PBE run on SnSiO4 (space group P-421m), (001) surface, 11.9 Å film (remark: doubtful: the gap is so narrow that the bands may be crossed or inverted) finished: theoretical Eg^dir = 0.064 eV
PBE0@PBE run on monoclinic Ga2Se3, (010) slab, 17.5 Å thin film finished: electron affinity (EA) = 3.4 eV
PBE run on ordered Hf0.5Zr0.5Se1.25S0.75, two-dimensional structure (remark: doubtful: it includes the strain energy of another functional's geometry) finished: E_mix (reference: HfZrSe4 and HfZrS4 sheets of the same type) = 1.598 meV/atom
AM05 run on SrZnNF (space group P4/nmm), (100) slab, 3.7 Å thin film finished: electron affinity (EA) = 1.8 eV
PBE run on InAlNSb (space group P3m1) (remark: doubtful: it includes the strain energy of another functional's geometry) finished: E_form = 0.0 eV atom⁻¹
PBE run on HfTi4N5 (space group C2/m), S substituting for N (next to 1 Hf and 5 Ti), 1 in 15 finished: D(E) averaged from about 0.4 eV below to about 0.4 eV above EF = 0.410 states/eV per atom
PBEsol run on B20 CoSi (space group P213), (001) slab, 4.4 Å thin film finished: surface energy per unit area = 2.2 J/m^2
r2SCAN run on ordered Cd0.25Zn0.75O (space group Pm) finished: a-axis length = 5.371 Å, b lattice parameter = 3.308 Å, c lattice constant = 5.819 Å, crystallographic density Dx = 5.984 g/cm3, average nearest-neighbor distance = 1.992 Å, average nearest-neighbor distance around Cd (CN = 4) = 2.177 Å
optB88-vdW run on ordered Nb0.5Ta0.5TiSi2 (space group Pmmm) finished: D(E) averaged from about 0.4 eV below to about 0.4 eV above EF = 0.509 states/eV per atom
PBE+D3(BJ)+U run on Eu3Zn6As4P2 (space group C2/m) finished: magnetization M = 1.4 μ_B/atom
PET-OMat-S (machine-learned potential) run on MoSiC2 (space group P63mc), (11-20) slab, 6.2 Å thin film finished: surface energy per unit area = 1.9 J/m^2
LDA run on ordered Al0.375Ga0.625As (space group Cm) finished: volume = 22 Å³/atom
vdW-DF-C09 run on Pt2GeSi, (001) film, about 11 Å thick (on the ordered crystal's own axes) finished: D(E) averaged from about 0.2 eV below to about 0.2 eV above EF = 0.383 states/eV per atom
PBEsol run on rocksalt ScSb (space group Fm-3m) (remark: doubtful: it includes the strain energy of another functional's geometry) finished: E_form = -1.0 eV atom⁻¹ [expt.: formation enthalpy -224 kJ/mol (298 K, direct synthesis calorimetry)]
PBEsol run on MoSSe, Cl substituting for S (Cl(S)) in a sheet, +1% in-plane biaxial strain, 1 in 12 substituted finished: a-axis length = 3.232 Å, thickness between the outermost atoms = 3.273 Å, mean distance between the dopant and its 3 nearest neighbours = 2.480 Å, per-atom area change ΔA/A0 = 0.000 %
PBEsol run on C49-TiSi2, (001) slab, 7.1 Å thin film finished: average nearest-neighbor distance = 2.454 Å, slab thickness between the outermost nuclei = 5.533 Å, shortest interatomic distance = 2.369 Å
bond-order (force field) run on ordered CdSe0.8Te0.2 (space group I-4m2) finished: shear modulus (VRH average) = 19.38 GPa, E_Hill = 51.43 GPa, elastic stiffness coefficient c11 = 76.75 GPa, elastic stiffness coefficient c12 = 31.37 GPa, elastic stiffness coefficient c13 = 40.18 GPa, elastic stiffness coefficient c33 = 69.54 GPa
PBEsol run on Al3NP2 (space group P3m1), (11-20) surface, 5.4 Å film finished: theoretical Eg^dir = 0.754 eV
SevenNet-0 (machine-learned potential) run on hcp Rh, (10-11) slab, 10.4 Å thin film finished: surface energy per unit area = 1.8 J/m^2
SevenNet-l3i5 (machine-learned potential) run on FePbGeTaO6 (space group F-43m) finished: volume = 13 Å³/atom
SCAN run on Li2S (space group Immm), Bi substituting for S (Bi(S)), +3.6% biaxial strain in the (110) plane, 1/8 doping finished: total spin moment per cell = 1 μ_B, highest spin magnetic moment among all atomic sites = 0.527 μ_B
PBEsol run on Hf2CH (space group R-3m) finished: D(E) averaged from about 0.2 eV below to about 0.2 eV above EF = 0.485 states/eV per atom, mean Fermi speed = 4.382 10⁵ m/s
PBEsol run on VO2 (space group Pnma), (010) surface, 7.6 Å film finished: surface energy per unit area = 0.5 J/m^2
PBEsol run on C16 Zr2Rh, (101) slab, 8.4 Å thin film finished: surface energy per unit area = 1.9 J/m^2
WC run on InSb-I, (110) slab, 4.6 Å thin film finished: electron affinity (EA) = 3.6 eV [expt.: electron affinity 4.59 eV (single crystal, (110) face, photoelectric threshold minus gap)]
r2SCAN run on Zr2CS MAX phase finished: D(E) averaged from about 0.4 eV below to about 0.4 eV above EF = 0.208 states/eV per atom
LAK run on Re3Al (space group Cmcm) finished: D(E) averaged from about 0.4 eV below to about 0.4 eV above EF = 0.607 states/eV per atom
PBE run on In (space group Fm-3m), (001) surface, 9.6 Å film finished: theoretical bandgap energy = 0.0 eV [expt.: bulk In (I4/mmm): band gap 0 eV (a metal, no gap)]
PBE run on orthorhombic KNbO3, neutral O vacancy defect (Vac(O)) (6-fold site), cell size N_atoms = 30 (remark: doubtful) finished: total spin moment per cell = 0.397 μ_B, highest spin magnetic moment among all atomic sites = 0.053 μ_B
LDA run on Hg2SnSe4 (space group C2) (remark: doubtful: the gap is so narrow that the bands may be crossed or inverted) finished: theoretical bandgap energy = 0.1 eV
r2SCAN run on Al2TeSe, sheet finished: average nearest-neighbor distance = 2.520 Å, thickness between the outermost atoms = 5.234 Å, a-axis length = 3.935 Å, b lattice parameter = 20.36 Å, average nearest-neighbor distance around Al (CN = 4) = 2.568 Å
PBEsol+D3 run on epsilon-InSe, neutral In vacancy defect (Vac(In)) (site 2 of 2), cell size N_atoms = 32 (remark: doubtful: the moment doesn't fit the electron count, so bands are partly filled on this k-mesh) finished: total spin moment per cell = 0.531 μ_B, highest spin magnetic moment among all atomic sites = 0.027 μ_B